* γ-TiAl (P4/mmm), at 3 GPa: PBE volume per atom 16 Å³/atom
* TiGeSi (C2/c), +1% uniaxial strain along [001]: MACE-MPA-0 (machine-learned potential) E(ε) − E(0) 1.275 meV per atom, uniaxial stress (tension positive) 2.689 GPa
* monoclinic Cl4N2PSb (#8): PBE+D3(BJ) (remark: doubtful) harmonic mean of the directional hole effective masses 4.211 m₀
* orthorhombic N4VZr3 (#65): r2SCAN mean density of states in a window of roughly ±0.2 eV centred on EF 0.474 states/eV per atom, spin polarization around the Fermi energy 16.85 %, largest local magnetic moment (spin contribution) 0.122 Bohr magnetons
* HgF (P63mc): r2SCAN (remark: doubtful: it includes the strain energy of another functional's geometry) total energy with respect to the I4/mmm structure 355.3 meV per atom
* cubic Al3InP4 (#215), (001)-plane biaxial strain: +1%, cell clamped out of plane: GFN1-xTB (tight binding) (remark: without LO-TO splitting) top zone-centre optical mode 347 1/cm
* bcc W: r2SCAN volume per atom 16 Å³/atom [experiment: volume 15.85 Å³/atom (diffraction)]
* monoclinic HfI8Zr (#3): PBE+D3(BJ) harmonic mean of the directional hole effective masses 0.626 m₀, G_VRH 7.11 GPa, VRH-averaged elastic modulus E 17.65 GPa, νH 0.242
* ZnTe (P6422): SevenNet-0 (machine-learned potential) bulk modulus B 47 GPa [experiment: ZnTe (F-43m): bulk modulus 50.9 GPa]
* tetragonal Co9PdPt2 (#123): LDA mean density of states in a window of roughly ±0.4 eV centred on EF 1.208 states/eV per atom, spin polarization around the Fermi energy -49.01 %, largest local magnetic moment (spin contribution) 1.684 Bohr magnetons
* tetragonal AlLa2O6Sc (#123): SevenNet-0 (machine-learned potential) lowest optical-branch frequency at the BZ center (negative for an imaginary mode) -104.2 1/cm
* trigonal CrLaO6Te (#162): PBEsol mean density of states in a window of roughly ±0.4 eV centred on EF 0.406 states/eV per atom, spin polarization around the Fermi energy 52.61 %, largest local magnetic moment (spin contribution) 2.045 Bohr magnetons, relative energy vs. P-31c ordering 178.3 meV per atom
* Si2CGe (I-42d), +1% biaxial strain in the (001) plane: PBE0@PBE calculated min. direct gap 1.580 eV
* rhombohedral BiO3Ru (#161), under 5 GPa: PBEsol mean density of states in a window of roughly ±0.2 eV centred on EF 0.575 states/eV per atom, G_VRH 68.29 GPa, VRH-averaged elastic modulus E 185.5 GPa, c11 334.6 GPa, c12 238.8 GPa, c13 146.6 GPa
* orthorhombic BaO3Ti, under 9 GPa: PBE unit cell dimension a 3.956 Å, lattice parameter b 5.631 Å, c lattice constant 5.642 Å, ρ 6.162 g/cc, mean nearest-neighbour distance 2.083 Å, minimum first-shell distance around O 1.891 Å [experiment: BaO3Ti (Amm2): a = 3.99, b = 5.669, c = 5.682 Å (diffraction, on the paper's own axes); BaO3Ti (phase not stated) at ambient pressure: density 6.017 g/cm³ (annealed commercial powder, X-ray diffraction)]
* Ga3AlAs3P (Amm2): r2SCAN+D4 electron band mass 0.11 m₀
* YInAlN3 (I4mm): PET-OMat-S (machine-learned potential) formation energy per atom -0.7 eV/atom
* cubic KSb2 (#227): MACE-MPA-0 (machine-learned potential) G_VRH 12.22 GPa, VRH-averaged elastic modulus E 32.87 GPa, c11 49.78 GPa, c12 28.17 GPa, c44 13.26 GPa, νH 0.345
* orthorhombic Hf2O6Sn (#71): SevenNet-l3i5 (machine-learned potential) volume per atom 11 Å³/atom
* zinc-blende GaP (#216): PBE mean electronic dielectric constant ε∞ 10.74, mean long-wavelength refractive index 3.277, birefringence (ne − no) 0.000 [experiment: electronic permittivity 9.1 (300 K), refractive index 3.31]
* tetragonal OSb2Sr4 (#139), same cell size and shape as Ba4Sb2O: PBE (remark: doubtful) mean electronic dielectric constant ε∞ 9.325, mean long-wavelength refractive index 3.054
* Fe2GaN (P21), +1% biaxial strain in the (010) plane: PBEsol volume per atom 10 Å³/atom
* YGa2AlN4 (I-4m2): r2SCAN ρ 5.985 g/cc, mean nearest-neighbour distance 2.031 Å, unit cell dimension a 4.543 Å, c lattice constant 8.370 Å, average Ga-site bond length (6 nearest neighbors) 2.201 Å
* monoclinic CdO6Sn5 (#8), uniaxially strained by +1.5% along [100]: r2SCAN+rVV10 E(ε) − E(0) 1.010 meV per atom, uniaxial stress (tension positive) 1.320 GPa
* CdI2-type Se2Sn: PBE+D3(BJ) calculated min. direct gap 0.809 eV [experiment: smallest direct gap 1.62 eV (CdI2 type, single crystal, 300 K, forbidden direct transitions, optical absorption edge)]
* tetragonal Cu2NiZn (#123), under 12 GPa: PBEsol mean density of states in a window of roughly ±0.2 eV centred on EF 0.268 states/eV per atom, ⟨vF⟩ 6.553 10⁵ m/s
* tetragonal B2Fe5Si (#140): PBE largest local magnetic moment (spin contribution) 2.110 Bohr magnetons
* monoclinic Cs4PbSe6Sn (#8), (001)-plane biaxial strain: +1%: PBE unit cell dimension a 15.47 Å, lattice parameter b 7.729 Å, c lattice constant 10.93 Å, ρ 4.180 g/cc, mean nearest-neighbour distance 2.946 Å, minimum first-shell distance around Cs 3.657 Å
* Sr2Bi2O4BrCl (Amm2), -2.25% biaxial strain in the (001) plane, other dimensions held: PET-MAD-S 1.6 (machine-learned potential) E(ε) − E(0) 10.50 meV per atom, average in-plane stress (tensile positive) -3.771 GPa
* rock-salt HfN, uniaxially strained by -3% along [001]: LDA mean density of states in a window of roughly ±0.2 eV centred on EF 0.295 states/eV per atom, ⟨vF⟩ 10.97 10⁵ m/s
* rhombohedral N3TaTi2 (#155): PET-OMat-S (machine-learned potential) formation energy per atom -1.4 eV/atom
* monoclinic AlAuMn3O8 (#8): PBEsol ρ 6.404 g/cc, mean nearest-neighbour distance 1.873 Å, unit cell dimension a 9.543 Å, lattice parameter b 5.790 Å, c lattice constant 4.938 Å, conventional unit cell angle β 100.8 °